AlAg (#166) | DFT (PBE) (remark: doubtful) | mean Fermi velocity 9.432 10⁵ m/s
PbFeRu2 (#225) | DFT (PBEsol) | mean Fermi velocity 3.767 10⁵ m/s | largest spin moment on one atom 3.139 μB
WC-type VN | DFT (PBEsol) | mean Fermi velocity 2.425 10⁵ m/s
PtCu3 (Pm-3m) | DFT (PBEsol) (remark: doubtful) | mean Fermi velocity 5.123 10⁵ m/s
CoPd3 (Pm-3m) | DFT (PBE) (remark: doubtful) | mean Fermi velocity 2.185 10⁵ m/s
ordered TiSe0.5S0.5 (#44) | rVV10 (remark: doubtful) | mean Fermi velocity 2.495 10⁵ m/s
Co2FeAl (Fm-3m) | DFT (PBE) | mean Fermi velocity 6.186 10⁵ m/s | largest spin moment on one atom 2.643 μB; vs lab value: CoFe0.5Al0.5 (Pm-3m): ordered moment 2.68 μB (film, 10 nm, for Fe, 300 K, XMCD sum rules)
ordered Hf0.5Zr0.5N (#187) | DFT (PBEsol) (remark: doubtful) | mean Fermi velocity 4.832 10⁵ m/s
EuGeN2 (#156) | DFT (PBEsol) | mean Fermi velocity 0.947 10⁵ m/s | largest spin moment on one atom 6.380 μB
CuAl2 (#164) | DFT-LDA (remark: doubtful) | mean Fermi velocity 9.375 10⁵ m/s
AuCu3-type Pb3La | revPBE (remark: doubtful) | mean Fermi velocity 5.037 10⁵ m/s
RuAl2 (P-3m1) | DFT (PBE) (remark: doubtful) | mean Fermi velocity 5.009 10⁵ m/s
hcp Re | WC (remark: doubtful) | mean Fermi velocity 5.023 10⁵ m/s
L10 CuNi (#123) | DFT (PBE) | mean Fermi velocity 2.904 10⁵ m/s
D022 Al3V | DFT (PBEsol) | mean Fermi velocity 2.090 10⁵ m/s
α′-InAg3 | DFT-LDA | mean Fermi velocity 11.71 10⁵ m/s
MgW (Cmmm) | DFT (PBE) (remark: doubtful) | mean Fermi velocity 4.351 10⁵ m/s
Au (#229) | PBE+SOC | mean Fermi velocity 13.33 10⁵ m/s
BaSi (Cmcm) | rSCAN (remark: doubtful) | mean Fermi velocity 2.426 10⁵ m/s
CsCl-type MgPd (Pm-3m) | DFT (PBE) (remark: doubtful) | mean Fermi velocity 7.900 10⁵ m/s
trigonal BaSi2 | DFT (PBE) (remark: doubtful) | mean Fermi velocity 5.446 10⁵ m/s
BiSnCuAu (#156) | DFT (PBE) (remark: doubtful) | mean Fermi velocity 7.753 10⁵ m/s
RuMoV2 (#225) | DFT-LDA (remark: doubtful) | mean Fermi velocity 3.030 10⁵ m/s
L12 PtNi3 (Pm-3m) | DFT (PBEsol) (remark: doubtful) | mean Fermi velocity 2.300 10⁵ m/s
NiCu3 (#221) | AM05 (remark: doubtful) | mean Fermi velocity 4.870 10⁵ m/s
Heusler SnCo2Ti | DFT (PBE) | mean Fermi velocity 2.979 10⁵ m/s | largest spin moment on one atom 0.987 μB; vs lab value: ordered moment 1.03 μB (for Co, Moment per Co)
PdTe2 (#164) | rev-vdW-DF2 (remark: doubtful) | mean Fermi velocity 6.021 10⁵ m/s
Ag2NiPd (#47) | DFT (PBE) | mean Fermi velocity 3.120 10⁵ m/s | shear modulus (Hill average) 37.45 GPa | Young's modulus (Hill average) 102.2 GPa | largest spin moment on one atom 0.419 μB | Poisson's ratio (Hill average) 0.365 | longitudinal speed of sound in a polycrystal 4.145 km/s
ZrN (#194) | DFT (PBEsol) (remark: doubtful) | mean Fermi velocity 4.758 10⁵ m/s
MnSe (#225) | DFT-LDA | mean Fermi velocity 5.418 10⁵ m/s | spin polarisation near the Fermi level -35.07 % | largest spin moment on one atom 3.526 μB
CaCd3 (Pm-3m) | DFT (r2SCAN) (remark: doubtful) | mean Fermi velocity 8.575 10⁵ m/s
TiSTe (#156) | rVV10 | mean Fermi velocity 2.523 10⁵ m/s